Heusler Mn2VAl (Fm-3m); optB88-vdW; volume 12.2 Å³ per atom
V$_{5}$Ge$_{3}$ (I4/mcm, no. 140); r2SCAN-L; spin moment of V 0.00 μB
C-type Gd$_{2}$O$_{3}$; HSEsol; theoretical least direct gap 5.13 eV; vs measured: Gd2O3 (C2/m): optical gap 5.1 eV (roughly, at an unstated temperature, by electron energy-loss spectroscopy, on a thinned polycrystal)
CaMg$_{2}$Bi$_{2}$ (P-3m1, no. 164), on the r2SCAN+rVV10 structure; evGW0; theoretical band gap 1.54 eV
SbF$_{3}$ (Ama2, no. 40); HSE06; lattice constant a 7.166 Å; lattice constant b 7.742 Å; lattice constant c 5.151 Å; vs measured: a = 7.26, b = 7.46, c = 4.95 Å (diffraction, on the paper's own axes)
CeNi$_{2}$Al$_{3}$ (P6/mmm, no. 191); revPBE; spin moment of Ce 0.00 μB
thenardite (Na2SO4) (Fddd); r2SCAN+D3; electronic permittivity 2.21
bixbyite-type Tm$_{2}$S$_{3}$; optB86b-vdW; formation energy -2.17 eV per atom
Tl3AsSe3 (R3m), on the r2SCAN+rVV10 structure; mBJ; theoretical band gap 1.03 eV; vs measured: band gap 1.3 eV
SrFe$_{2}$As$_{2}$ (I4/mmm, no. 139); LDA; magnetic moment 0.00 μB per atom
α-CdSO4; HSEsol; volume 12.1 Å³ per atom; vs measured: volume 12.12 Å³/atom (diffraction)
C15 LaRu$_{2}$ (Fd-3m, no. 227); r2SCAN+rVV10; volume 18.6 Å³ per atom; vs measured: volume 19.49 Å³/atom (diffraction)
CrC$_{6}$O$_{6}$ (Pnma, no. 62); revPBE (remark: it relaxed far from the starting structure); volume 26.2 Å³ per atom; vs measured: volume 14.88 Å³/atom (11 K, diffraction)
face-centered cubic Ir; PBE; volume 14.5 Å³ per atom; vs measured: volume 14.15 Å³/atom (diffraction)
haydeeite (Cu$_{3}$Mg(OH)$_{6}$Cl$_{2}$); PBE0; magnetic moment 0.17 μB per atom
PbBi$_{2}$S$_{4}$ (Pnma, no. 62); PBE+D3; lattice constant a 11.673 Å; lattice constant b 4.067 Å; lattice constant c 14.486 Å; vs measured: a = 11.742, b = 4.081, c = 14.522 Å (diffraction, on the paper's own axes)
xenotime TbPO$_{4}$; AM05; lattice constant a 6.936 Å; lattice constant c 6.019 Å; vs measured: a = 6.942, c = 6.064 Å (diffraction)
cubic SrF2 (Fm-3m); revTPSS; lattice constant a 5.815 Å; vs measured: a = 5.8 Å (300 K)
CoSb$_{2}$O$_{6}$ (P4$_{2}$/mnm, no. 136); BLYP; formation energy -1.19 eV per atom
ZnSb$_{2}$O$_{6}$ (P4$_{2}$/mnm, no. 136); HSE06+D3; theoretical band gap 3.07 eV; vs measured: band gap 3.35 eV (powder, UV-vis diffuse reflectance)
C15 PrPt$_{2}$; r2SCAN+D3; volume 19.4 Å³ per atom; vs measured: volume 19.09 Å³/atom (diffraction)
rock-salt UO; r2SCAN+U; volume 15.6 Å³ per atom; vs measured: volume 14.89 Å³/atom (diffraction)
L10 PtHg; optB86b-vdW; volume 17.6 Å³ per atom; vs measured: volume 16.88 Å³/atom (diffraction)
CeS (Fm-3m, no. 225); rVV10; isotropic shear modulus 48.3 GPa; isotropic Young's modulus 119 GPa; isotropic Poisson's ratio 0.228; elastic constant C11 206 GPa; elastic constant C12 6.0 GPa; elastic constant C13 6.0 GPa